[DFT (PBEsol)] cubic Laves phase YbRh₂, neutral Yb vacancy defect, cell size N_atoms = 24: degree of spin polarisation around EF = -31.72 %, largest single-site spin moment (m_max) = 0.321 μB
[DFT (PBEsol)] Cs₄RuO₄, (010) surface slab, slab thickness of about 13 Å, indexed in the ordered cell, O atoms nearest the surface replaced with S: WF = 1.8 eV
[hybrid DFT (HSE06)] monoclinic La₈SbPTe₆ (space group C2/m) (remark: doubtful: it includes the strain energy of another functional's geometry): formation energy referenced to the R3̄m phases of La₄PTe₃ and La₄SbTe₃ = 4.853 meV per atom
[hybrid DFT (HSE06)] tetragonal Ta₂NbO₆ (space group P4₂/mnm), neutral Nb vacancy defect, cell size N_atoms = 36: N(E) within ~0.4 eV of EF = 0.137 states/eV per atom
[DFT (PBEsol)] Ti2ZnAl (space group P4/mmm), neutral C interstitial, 32-atom cell (remark: doubtful: the average over energy may be far from the value at the Fermi level itself, and can even change the other way): N(E) within ~0.4 eV of EF = 0.850 states/eV per atom
[PBEsol+U+SOC] tetragonal ErAgTe₂ (space group P4̄2₁m): largest single-site spin moment (m_max) = 2.799 μB, maximum absolute m_orb over all atomic sites = 3.331 μB
[DFT (r2SCAN)] HfSnPtSe₆, 2D form: lattice parameter along the a axis = 6.498 Å, vertical distance between the top and bottom atoms = 3.028 Å
[hybrid DFT (HSE06)] Sc3Ir6Al2Ga19 (space group P1), middle pair (remark: doubtful: it includes the strain energy of another functional's geometry): E_int of the pair (< 0 for attraction) = -0.260 eV
[optB88-vdW] Nb2WMoS8 (space group Pm), Sb substituting for Nb (site 1 of 2), 1 in 4: N(E) within ~0.4 eV of EF = 0.390 states/eV per atom
[DFT (r2SCAN)] Pb8S3Se4Te (space group P4/mmm), Br substituting for Se (site 2 of 2), 1 in 8 (remark: doubtful): total spin magnetic moment of the cell = 0.239 μB, largest single-site spin moment (m_max) = 0.031 μB
[DFT (PBEsol)] tetragonal YCu₂O₄ (space group I4₁/a): net magnetic moment μ = 0.1 μB per atom
[hybrid DFT (HSE06)] orthorhombic W₃Ti₅Si₈ (space group Pmm2), neutral Si vacancy defect (site 2 of 4), cell size N_atoms = 32: N(E) within ~0.4 eV of EF = 0.425 states/eV per atom
[DFT (r2SCAN)] cubic yttrium hexaboride (YB₆) (space group Pm3̄m), Y-site Re, site fraction 1/8: N(E) within ~0.4 eV of EF = 0.120 states/eV per atom
[PET-OMAD-S+D3(BJ) (machine-learned potential)] rhombohedral Sr₃In₃SnGe₂H₃ (space group R3): S-wave velocity of the polycrystalline material = 2.237 km s⁻¹, elastic-constant Debye temperature TD = 268.2 K
[DFT (LDA)] tetragonal Cu₈Se(100) slab (space group I4/mmm), 7.8 Å slab (remark: doubtful: it includes the strain energy of another functional's geometry): surface energy per unit area = 1.9 J m-2
[PBEsol+DMFT] tetragonal MnPdAl₂(110) slab (space group P4/mmm), 6.0 Å slab: largest local d moment surviving at long times in the paramagnet = 2.961 μB, instantaneous d-shell moment (maximum over sites) = 3.222 μB
[r2SCAN+D4] trigonal sodium bismuthide (Na₃Bi) (space group P3̄c1), (101̄0)-oriented surface, 13.5 Å slab: calculated minimum direct band gap = 0.225 eV [lab value: Na3Bi (6-layer polytype, P63/mmc): band gap 0.07 eV (film, 4 layers, 4.5 K, scanning tunnelling spectroscopy)]
[DFT (r2SCAN)] tetragonal RuRh₂Al₃ (space group P4/mmm): lattice parameter along the a axis = 2.980 Å, c lattice constant = 8.923 Å
[HISS] monoclinic Fe₂Co₃PdPt (space group Cm): volume per atom = 14 Å³/atom
[HISS] Hf6ZrCN6 (space group R3m), neutral Hf vacancy (site 3 of 6), 42-atom cell: N(E) within ~0.4 eV of EF = 0.191 states/eV per atom
[hybrid DFT (HSE06)] monoclinic Ge₄Si₃C₃ (space group Cm), neutral Si vacancy defect (next to 4 Ge), cell size N_atoms = 30: calculated gap between the highest occupied and lowest unoccupied levels = 0.000 eV
[DFT (r2SCAN)] rhombohedral Nb₂Co₃Zn₂(0001) slab (space group R3̄m), 6.3 Å slab: calculated Eg = 0.0 eV
[DFT (PBEsol)] monoclinic Fe₂Pt₂Ni₅ (space group C2/m): K0 = 229 GPa
[TM] hexagonal IrB₃(112̄0) slab (space group P6₃/mmc), 7.3 Å slab (remark: doubtful: it includes the strain energy of another functional's geometry): surface energy per unit area = 2.4 J m-2
[HSEsol] triclinic Ta₃Ti₂VC₆ (space group P1̄), Ta-site Hf (site 2 of 2), site fraction 1/6: N(E) within ~0.4 eV of EF = 0.257 states/eV per atom
[SCAN+rVV10] monoclinic TaW₂S₄Se₂ (space group Cm), 2D form, 1 ML (remark: doubtful: it includes the strain energy of another functional's geometry): formation energy per atom = -0.8 eV per atom
[DFT (PBEsol)] TiCr6P4 (space group P-6m2): N(E) within ~0.4 eV of EF = 1.035 states/eV per atom
[DFT (PBEsol)] rhombohedral Rh₃In₄(0001) slab (space group R3̄m), 7.2 Å slab: surface energy per unit area = 1.1 J m-2
[hybrid DFT (HSE06)] orthorhombic HfAuIn (space group Cmcm): N(E) within ~0.4 eV of EF = 0.298 states/eV per atom
[r2SCAN+D3(BJ)] trigonal TaPt₂S₃Se₃ (space group P3m1), neutral S vacancy defect (site 2 of 3), 36-atom host supercell, chemical potentials taken from the elemental phases: defect formation enthalpy ΔHf = 2.1 eV
[PET-OMat-S (machine-learned potential)] tetragonal Ti₂RuSi₂ (space group P4/mbm): volume per atom = 15 Å³/atom
[LDA (VWN)] rhombohedral CdZn₅S₆ (space group R3), neutral interstitial Li atom, cell size N_atoms = 24: calculated largest energy gap near the Fermi level = 1.622 eV, calculated gap between the highest occupied and lowest unoccupied levels = 0.000 eV